cubic aluminum fluoride; PET-OMAD-S (machine-learned potential); average volume per atom: 12 Å^3/atom; vs measured: AlF3 (R-3c): volume = 10.90 Å³/atom (diffraction)
tin monoxide, atomically thin sheet, isotropic in-plane strain of +1.2%; DFT (r2SCAN); electron affinity: 2.3 eV
tetragonal Hf-Co-Al compound HfCo4Al8 (space group I4/mmm); DFT-PBE; density of electronic states g(E) within roughly 0.4 eV on either side of the Fermi level: 0.649 states/eV per atom
tetragonal strontium lanthanum indium oxide (SrLaInO4) (space group I4mm); HSE06@PBE; theoretical Eg (direct): 5.376 eV
rhombohedral Fe-Co-Mn compound Fe2CoMn (space group R3m), (0001)-plane biaxial strain: -1%; DFT-PBEsol (remark: doubtful); net magnetic moment μ: 0.9 Bohr magnetons per atom
rhombohedral LuLaCO (space group R3m), -3% strain applied along the [0001] axis; DFT (r2SCAN); average volume per atom: 16 Å^3/atom
Mo4Se5Te3 (space group P3m1), +3.6% biaxial strain in the (0001) plane; PBE+D3(BJ); a-axis lattice constant: 3.474 Å; c-axis length: 25.69 Å; volumetric mass density: 7.182 g cm⁻³; ⟨dNN⟩: 2.602 Å; minimum distance from Te to its nearest neighbors: 2.719 Å; maximum first-shell Te–neighbour separation r_max: 2.720 Å
orthorhombic ordered TiPtGe0.5Si0.5 (space group Pmn21), +1% strain applied along the [010] axis; DFT-PBEsol; strain energy: 0.830 meV per atom; uniaxial tensile stress (negative in compression): 1.901 GPa
monoclinic ordered Mg0.25Zn0.75S (space group Pm), +2.4% strain applied along the [010] axis; RPBE; strain energy: 2.596 meV per atom; uniaxial tensile stress (negative in compression): 1.536 GPa
cubic copper lithium antimonide (CuLi2Sb) (space group Fm-3m), with the lattice vectors of NaLi2Sb; DFT-PBEsol (remark: without LO-TO splitting); top zone-centre optical mode: 245 cm^-1
Sb2SeTe2, atomically thin sheet, isotropic in-plane strain of +0.5%; PET-OMat-S (machine-learned potential); strain energy: 0.340 meV per atom; mean in-plane 2D stress (positive = tensile): 0.341 N/m
monoclinic Ge2Si (space group C2/m), at 8 GPa; GW (G0W0 from PBEsol); theoretical Eg (direct): 1.448 eV